DFT results

Sr8SnPbO12 in R-3, +2% uniaxial strain along [11-20] | WC | computed band gap: 2.15 eV
ZnHg3Se2Te2 in R3m | PET-OMat-S (machine-learned potential) (remark: without LO-TO splitting) | top optical phonon: 171 cm-1
K2TaBr6 in Fm-3m | PBEsol | computed band gap: 0.00 eV
Sn4Se3Te, isolated sheet | PBEsol | mean distance to the nearest neighbour: 2.736 Å | height between the outermost atoms: 2.989 Å | lattice constant a: 4.293 Å | lattice constant b: 8.594 Å | mean distance from the Sn site to its first shell of neighbours: 2.912 Å
GeSiCSn in I2_12_12_1 | evGW@r2SCAN | computed band gap: 0.86 eV
As2SSe2 in R-3m, at 8 GPa | PBEsol+D3(BJ) | volume: 19.0 Å³/atom
BeGeN2 in I-42d | MS0 | computed band gap: 3.84 eV; vs experimental value: BeGeN2 (Pmc21): band gap = 4.9 eV (powder, diffuse reflectance)
Zn2CdMgSe2S2 in Cm | r2SCAN | lowest optical phonon at the zone centre (negative if imaginary): 41.78 cm⁻¹ | mean electronic relative permittivity: 5.398 | long-wavelength refractive index (mean over directions): 2.323
VWTa2O8 in P3m1 | rev-vdW-DF2 (remark: doubtful) | energy of formation: -2.27 eV/atom
rock-salt YSe in Fm-3m | LDA (remark: without LO-TO splitting) | top optical phonon: 222 cm-1
MgTiRh4Zn2 in P4/mmm, +1.2% shear strain between [100] and [001] | MGGAC | density of states within about 0.2 eV of the Fermi level: 0.350 states/eV per atom
Pt4Au3 in R3 | PBEsol | density of states within about 0.2 eV of the Fermi level: 0.916 states/eV per atom
Nb2Fe3Co in P63/mmc | r2SCAN | net moment: 1.07 μB/atom
Al2AgS4 in P-42m | BLYP | volume: 23.9 Å³/atom
Ti3MoCu3 in R3m, at 4.5 GPa | r2SCAN | volume: 14.3 Å³/atom
C5H8F4N2O in C2/c, at 0.5 GPa | DD-RSH-CAM | computed band gap: 9.97 eV
MnUBa2S6 in Fm-3m | r2SCAN | energy of formation: -1.83 eV/atom
BiSnCaBaO6 in F-43m, at 12 GPa | TPSS | volume: 14.1 Å³/atom
C16H22S8 in P-1 | HSE06+D3(BJ) (remark: doubtful: the cell isn't fully relaxed) | volume: 11.6 Å³/atom
IrPtCo3Al5 in P4mm | HSE06 | computed band gap: 0.00 eV
stannite Cu2ZnGeSe4 in I-42m, +3% uniaxial strain along [110], other dimensions held | r2SCAN | energy relative to the unstrained cell: 6.728 meV/atom | uniaxial stress, positive in tension: 3.206 GPa
Al2SbP in I-42d, at 1 GPa | PET-OMat-S+D3(BJ) (machine-learned potential) | volume: 25.1 Å³/atom
CrTiZr2S8 in P-3m1 | HSE06 (remark: doubtful: it includes the strain energy of another functional's geometry) | energy of formation: -1.31 eV/atom
Al2TeSe in P-6m2 | evGW0@r2SCAN | computed band gap: 2.11 eV